Simulation summary

1. lithium strontium sulfide Li₂SrS₂ (P3̄m1): WC harmonic mean of the directional hole effective masses 0.623 m_e
2. Ru-Pd compound RuPd (P3̄m1): MS-B86bl formation energy from the elements 0.1 eV/atom
3. silicon disulfide (P3₂21), P = 4.5 GPa: PBEsol average volume per atom 19 Å³/atom [experimental value: SiS2 (I-42d) at ambient pressure: volume = 21.34 Å³/atom (diffraction)]
4. CdPb₄STe₄ (R3̄m), +2% [11̄00] uniaxial strain: MACE-MPA-0 (machine-learned potential) (remark: without LO-TO splitting) highest optical phonon frequency at Γ 209 cm-1